DFT results

A15 triniobium aluminide by PET-OMat-S (machine-learned potential) → E_f -0.18 eV atom⁻¹ [observed: formation enthalpy -0.2 eV/atom (powder, 298 K, Knudsen effusion vapour pressure)]
tetragonal Sr2CdAg4Ga3 (P-4m2, #115) by PBEsol → E_f -0.30 eV atom⁻¹